According to GLLB-SC, BaFI (space group F-43m) (at 4 GPa) has a computed bandgap of 8.38 eV.
According to DFT-PBE, Au3Rb3Sb2 (space group R-3m) has a volume per atom of 35.0 Å^3/atom. When it is measured, the volume is 32.49 Å³/atom (diffraction).
According to DFT-PBEsol, corundum-type indium sesquioxide (space group R-3c) has a computed direct band gap of 0.841 eV. Experimentally, In2O3 (cubic bixbyite, Ia-3) has a band gap of 2.7 eV (single crystal, photoemission).
According to DFT-r2SCAN, GeHfO7Sc2 (space group Cm) has an average nearest-neighbor distance at the 4-coordinate Hf site of 1.955 Å.
At the SevenNet-l3i5 (machine-learned potential) level, HgMg2Te5Zn2 (space group R3m) (R3m order with 12% unlike pairs) shows a volume per atom of 33.0 Å^3/atom.
According to PBE0, AsGa2In2Sb3 (space group Cm) (+1.5% biaxial strain in the (001) plane, other dimensions held) has a computed bandgap of 0.78 eV.
According to DFT-PBE, rhombohedral double perovskite Ba2BiO6Ta (-2% biaxial strain in the (0001) plane) has a lattice parameter a of 6.031 Å, a lattice constant c of 15.20 Å, a crystal density of 7.914 g cm⁻³, a mean nearest-neighbour distance of 2.181 Å, a shortest Ba–X distance (X in the first shell) of 2.720 Å and a distance from Ba to its farthest first-shell neighbor of 2.720 Å.
At the PET-OMat-S (machine-learned potential) level, Ag2Cu3Al3 (space group C2/m) (remark: without LO-TO splitting) shows an ω_max(Γ) of 309 1/cm.
According to DFT-PBE, AuNaTe (space group P63/mmc) has a lattice parameter a of 4.701 Å, a lattice constant c of 8.686 Å, a crystal density of 6.944 g cm⁻³, a mean nearest-neighbour distance of 2.968 Å, a shortest Au–X distance (X in the first shell) of 2.714 Å and a distance from Au to its farthest first-shell neighbor of 2.714 Å. In the lab, it shows a = 4.567, c = 8.483 Å (diffraction).
At the DFT-r2SCAN level, MoN2O2Re (space group Pc) (at 6 GPa) shows an electronic density of states near the Fermi level (within about 0.4 eV) of 0.283 states/eV per atom.
At the WC level, GeSi5W3 (space group Fmm2) (-1% uniaxial strain along [001]) shows a volume per atom of 13.7 Å^3/atom.
At the DFT-PBEsol level, F2Li2NbP2Ta (space group P-6m2) shows a volume per atom of 13.3 Å^3/atom.